Computed values

- bcc Cr: DFT-PBEsol lattice parameter along the a axis 2.812 Å, mass per unit volume 7.767 g cm⁻³, mean nearest-neighbour (NN) spacing 2.435 Å [measured: a = 2.884 Å (bcc, 298 K), density 7.15 g/cm³ (cubic, 298 K)]
- NNbTa (P4/nmm, tetragonal): DFT-PBEsol volume 12.9 Å^3/atom
- ZrS2 (P21/c), -1.2% biaxial strain in the (001) plane: DFT-PBEsol longest Zr–neighbour distance in the first coordination sphere 2.633 Å, relative change in the (001) interplanar spacing 1.259 %
- ordered Si0.5Ge0.5 (P-3m1, trigonal), uniaxial ε_[0001] = -4.5%, ε⊥ = 0: GFN1-xTB (tight binding) calculated smallest direct gap 0.804 eV
- AgI (F-43m, cubic), (001) biaxial strain, ε = +3%: PET-OMAD-S (machine-learned potential) total energy per atom referenced to zero strain 2.718 meV per atom, average of the two in-plane principal stresses (tension taken as positive) 0.423 GPa
- InN3Sc2 (P-3m1, trigonal), in the unit cell of Sc2GaN3: DFT-PBEsol mean nearest-neighbour (NN) spacing 2.176 Å, ⟨d⟩ from the In site to its 6 NNs 2.236 Å
- As2Ga3P (P3m1, trigonal): GFN1-xTB (tight binding) elastic stiffness coefficient c44 28.55 GPa, Voigt-Reuss-Hill Poisson ratio ν_VRH 0.277, Vickers hardness (empirical model) 4.821 GPa, speed of sound (longitudinal, polycrystalline) 4.741 km s⁻¹, shear sound speed (polycrystalline) 2.635 km s⁻¹, elastic Debye temperature θD 305.2 K
- rutile GeO2: DFT-PBEsol lattice parameter along the a axis 4.424 Å, unit-cell edge length c 2.884 Å, mass per unit volume 6.158 g cm⁻³, mean nearest-neighbour (NN) spacing 1.883 Å [measured: a = 4.39, c = 2.86 Å (rutile), density 6.239 g/cm³ (α, tetragonal, 293 K)]
- Si2Sn (P-3m1, trigonal): GFN1-xTB (tight binding) elastic stiffness coefficient c44 23.83 GPa
- ordered Sc0.5In0.5N (R-3m, rhombohedral), (0001) biaxial strain, ε = -2.4%: PET-OMat-S (machine-learned potential) total energy per atom referenced to zero strain 18.23 meV per atom, average of the two in-plane principal stresses (tension taken as positive) -10.27 GPa
- InO7Si2Y (C2, monoclinic), [001] axis strained uniaxially by -2%: PET-OMat-S (machine-learned potential) volume 12.8 Å^3/atom
- ReMoSe4 (P-6m2): rev-vdW-DF2 volume 20.3 Å^3/atom
- SSeW (P-6m2, hexagonal): GW (G₀W₀@LDA) (remark: doubtful) calculated Eg 1.33 eV [measured: SSeW (P3m1): optical gap 1.84 eV (film, 1 layer, photoluminescence band centre)]
- ordered Ba0.5Sr0.5HfO3 (Imm2, orthorhombic): MACE-MPA-0+D3(BJ) (machine-learned potential) E_f -3.62 eV/atom
- Hf3Sn3V2 (P6_3/mcm, hexagonal): DFT-PBE lattice parameter along the a axis 8.188 Å, unit-cell edge length c 5.418 Å
- Mn3Pt (P6_3/mmc, hexagonal), [1-100] axis strained uniaxially by +3%: PET-OMat-S (machine-learned potential) total energy per atom referenced to zero strain 6.296 meV per atom, σ (uniaxial, tension positive) 6.110 GPa
- ordered ZrS0.5Se1.5 (P-3m1, trigonal): PBE+D3(BJ) elastic stiffness coefficient c44 5.48 GPa
- rock salt CTi (Fm-3m, cubic): DFT (r2SCAN) E_f -1.04 eV/atom [measured: formation enthalpy -184.5 kJ/mol (298 K)]
- HfSnSSe3 (P3m1), -1% biaxial strain in the (0001) plane: TPSS calculated Eg 0.26 eV
- HfZrTi2Si4 (Pmmm), at 6 GPa: DFT-PBEsol density of states N(E) averaged over approximately EF ± 0.2 eV 0.496 states/eV per atom
- Ga3AlN4 (Pm), at 10 GPa: HSE06@PBE calculated smallest direct gap 4.142 eV [measured: Ga3AlN4 (alloy, P63mc): band gap 3.95 eV (film, 106 nm, 300 K, spectroscopic ellipsometry)]
- MoN2Zr (P-3m1, trigonal): hybrid DFT (HSE06) calculated Eg 0.00 eV
- AgFeMn2O6 (R3): SevenNet-l3i5 (machine-learned potential) volume 10.9 Å^3/atom
- Al2AsCTl (P4mm, tetragonal), (001) biaxial strain, ε = +2%: DFT (LDA) (remark: doubtful: the average over energy may be far from the value at the Fermi level itself, and can even change the other way) density of states N(E) averaged over approximately EF ± 0.2 eV 0.081 states/eV per atom